First-principles data

Calculations on Te_Br in rhombohedral KIBr2 (space group R-3m) (1-in-14 replacement) with HLE16 (remark: doubtful) yield a theoretical largest spacing between adjacent energy levels near the Fermi level of 0.990 eV.
With HSE06, we obtain for Bi_S (site 3 of 3) in monoclinic CdZn3S3Te (space group Cm) (1-in-12 replacement) a theoretical largest spacing between adjacent energy levels near the Fermi level of 0.777 eV and a theoretical E_gap (HOMO-LUMO) of 0.000 eV.
Calculations on Hf_Nb (next to 3 S and 3 Se) in trigonal Li2Nb2Se3S (space group P3m1) (1-in-8 replacement) with r2SCAN yield a theoretical largest spacing between adjacent energy levels near the Fermi level of 0.629 eV and a theoretical E_gap (HOMO-LUMO) of 0.000 eV.
With r2SCAN+rVV10, we obtain for rhombohedral TiVO3 (space group R-3) a theoretical largest spacing between adjacent energy levels near the Fermi level of 0.574 eV and a theoretical E_gap (HOMO-LUMO) of 0.574 eV.
With r2SCAN+rVV10, we obtain for Fe_Co in wurtz-kesterite Li2CoSnS4 (1-in-4 replacement) a theoretical largest spacing between adjacent energy levels near the Fermi level of 0.780 eV and a theoretical E_gap (HOMO-LUMO) of 0.780 eV. As measured, undoped Li2CoSnS4 (monoclinic, Pc) has a band gap of 2.42 eV.
Calculations on As_S (q = 0) (6-fold site) in trigonal Bi4As2S3 (space group P-3m1) (supercell size: 36 atoms) with HSE06+D3(BJ) yield a theoretical largest spacing between adjacent energy levels near the Fermi level of 0.795 eV and a theoretical E_gap (HOMO-LUMO) of 0.000 eV.
Calculations on monoclinic Ba2ZnO3 (space group C2/c) with r2SCAN+D4 yield a theoretical largest spacing between adjacent energy levels near the Fermi level of 3.478 eV and a theoretical E_gap (HOMO-LUMO) of 3.478 eV.
With r2SCAN, we obtain for K_i (q = 0) in orthorhombic RbKAuP (space group Amm2) (supercell size: 32 atoms) a theoretical largest spacing between adjacent energy levels near the Fermi level of 1.176 eV and a theoretical E_gap (HOMO-LUMO) of 0.000 eV.
With PBE0, we obtain for wolframite-type indium vanadate a theoretical largest spacing between adjacent energy levels near the Fermi level of 3.878 eV and a theoretical E_gap (HOMO-LUMO) of 3.878 eV.
With HSE06, we obtain for monoclinic La2MoO6 (space group P21/c) a theoretical largest spacing between adjacent energy levels near the Fermi level of 3.919 eV and a theoretical E_gap (HOMO-LUMO) of 3.919 eV. Measurements on La2MoO6 (I-42m) find a band gap of 3.65 eV (powder, absorption edge from reflection spectrum).
Calculations on V_O (q = 0) (next to 1 Li and 2 Ti) in orthorhombic LiScTi2O6 (space group Pmc21) (supercell size: 40 atoms) with r2SCAN+D3(BJ)-ATM yield a theoretical largest spacing between adjacent energy levels near the Fermi level of 3.123 eV and a theoretical E_gap (HOMO-LUMO) of 0.524 eV.
With HSE06, we obtain for Ga_C in monoclinic Sr2CN2ClBr (space group Cm) (x_Ga = 25%) a theoretical largest spacing between adjacent energy levels near the Fermi level of 2.949 eV, a theoretical E_gap (HOMO-LUMO) of 1.692 eV, a total spin moment per cell of 1 Bohr magnetons and a highest spin moment of any atom of 0.609 Bohr magnetons.
With HSE06, we obtain for rhombohedral Mg2Zn3Se4Te (space group R3m) a theoretical largest spacing between adjacent energy levels near the Fermi level of 1.539 eV and a theoretical E_gap (HOMO-LUMO) of 1.539 eV.
With HSE06, we obtain for Ga_In (q = 0) (site 3 of 3) in triclinic In6GaP7 (space group P1) (supercell size: 28 atoms) a theoretical largest spacing between adjacent energy levels near the Fermi level of 1.466 eV and a theoretical E_gap (HOMO-LUMO) of 1.466 eV.
Calculations on I substituting for Br (site 1 of 4) in MoBr3 (space group Pmmn) (1 in 24) with rVV10 yield a theoretical largest spacing between adjacent energy levels near the Fermi level of 1.257 eV and a theoretical E_gap (HOMO-LUMO) of 1.257 eV.
With PBEsol, we obtain for Pb_Cu in monoclinic Cu2Ga2STe3 (space group C2) (1-in-8 replacement) a theoretical largest spacing between adjacent energy levels near the Fermi level of 0.279 eV and a theoretical E_gap (HOMO-LUMO) of 0.000 eV.
With HSEsol, we obtain for monoclinic CaAl4O7 (CA2) (space group C2/c) a theoretical largest spacing between adjacent energy levels near the Fermi level of 5.859 eV and a theoretical E_gap (HOMO-LUMO) of 5.859 eV.
With HSE06, we obtain for N_O in rhombohedral Na2LaO6I (space group R-3) (1-in-18 replacement) a theoretical largest spacing between adjacent energy levels near the Fermi level of 2.497 eV, a theoretical E_gap (HOMO-LUMO) of 2.497 eV, a total spin moment per cell of 1 Bohr magnetons and a highest spin moment of any atom of 0.701 Bohr magnetons.
With HSE03, we obtain for Te_Se in a sheet of Hf2S3Se (1-in-6 replacement) a theoretical largest spacing between adjacent energy levels near the Fermi level of 1.338 eV and a theoretical E_gap (HOMO-LUMO) of 1.338 eV.
Calculations on vanadium at the Li position in rhombohedral LiLa2FeO6 (space group R-3) (1-in-4 replacement) with r2SCAN+rVV10 (remark: not the ground state; doubtful: the run may have ended in a false, metastable or unconverged electronic or spin state) yield a theoretical largest spacing between adjacent energy levels near the Fermi level of 0.912 eV and a theoretical E_gap (HOMO-LUMO) of 0.000 eV.
With HSE06, we obtain for cubic V2Si2O7 (space group Fd-3m) a theoretical largest spacing between adjacent energy levels near the Fermi level of 3.648 eV, a theoretical E_gap (HOMO-LUMO) of 3.648 eV and a highest spin moment of any atom of 1.690 Bohr magnetons.
With r2SCAN, we obtain for V_Ag (q = 0) in monoclinic MgAgCl3 (space group P21/m) (supercell size: 40 atoms) a theoretical largest spacing between adjacent energy levels near the Fermi level of 3.518 eV and a theoretical E_gap (HOMO-LUMO) of 0.000 eV.
With HSE06, we obtain for orthorhombic ZrTiGe2O8 (space group Cmm2) a theoretical largest spacing between adjacent energy levels near the Fermi level of 3.616 eV and a theoretical E_gap (HOMO-LUMO) of 3.616 eV.
Calculations on Sn_Ta in monoclinic Zn3Ta2O8 (space group C2/c) (1-in-4 replacement) with v2-sregTM yield a theoretical largest spacing between adjacent energy levels near the Fermi level of 3.246 eV and a theoretical E_gap (HOMO-LUMO) of 0.000 eV. Experiment gives undoped Zn3Ta2O8 (C2/c) a band gap of 4.5 eV (powder, UV-Vis diffuse reflectance).
With TM, we obtain for Ge_Bi in monoclinic Rb2LaBiSe4 (space group P2/m) (1-in-4 replacement) a theoretical largest spacing between adjacent energy levels near the Fermi level of 1.339 eV and a theoretical E_gap (HOMO-LUMO) of 0.084 eV.
Calculations on Al_In in tetragonal Ba2AuInO4 (space group P4/mmm) (1-in-4 replacement) with r2SCAN+rVV10 yield a theoretical largest spacing between adjacent energy levels near the Fermi level of 2.173 eV and a theoretical E_gap (HOMO-LUMO) of 2.173 eV.
Calculations on Cl_O (site 5 of 5) in orthorhombic MgSn2O5 (space group Cmc21) (x_Cl = 10%) with HSE06 yield a theoretical largest spacing between adjacent energy levels near the Fermi level of 1.826 eV and a theoretical E_gap (HOMO-LUMO) of 0.000 eV.
With r2SCAN+D3(BJ), we obtain for V_Ba (q = 0) in monoclinic Li3Ba2NbN4 (space group C2/c) (supercell size: 60 atoms) a theoretical largest spacing between adjacent energy levels near the Fermi level of 2.675 eV and a theoretical E_gap (HOMO-LUMO) of 0.000 eV.
With DD-r2SCANH, we obtain for an Ag atom occupying a Be lattice site in tetragonal BeHgS2 (space group I-42d, tetragonal) (1-in-8 replacement) (remark: doubtful: differences from other cells or methods may come from unequal k-meshes, smearings or other settings) a theoretical largest spacing between adjacent energy levels near the Fermi level of 1.547 eV, a total spin moment per cell of 1 Bohr magnetons and a highest spin moment of any atom of 0.169 Bohr magnetons.
With DD-r2SCANH, we obtain for Mg_Sn (q = 0) (site 1 of 2) in orthorhombic CsRbMgSn (space group Amm2) (supercell size: 32 atoms) (remark: doubtful) a theoretical largest spacing between adjacent energy levels near the Fermi level of 0.667 eV and a theoretical E_gap (HOMO-LUMO) of 0.667 eV.
Calculations on rhombohedral In2Al3N5 (space group R3m) with HISS yield a theoretical largest spacing between adjacent energy levels near the Fermi level of 2.869 eV and a theoretical E_gap (HOMO-LUMO) of 2.869 eV.
With HSE06, we obtain for Se_S (q = 0) (site 1 of 3) in orthorhombic Pb6S5Se (space group Pmmm) (supercell size: 24 atoms) a theoretical largest spacing between adjacent energy levels near the Fermi level of 0.782 eV and a theoretical E_gap (HOMO-LUMO) of 0.782 eV.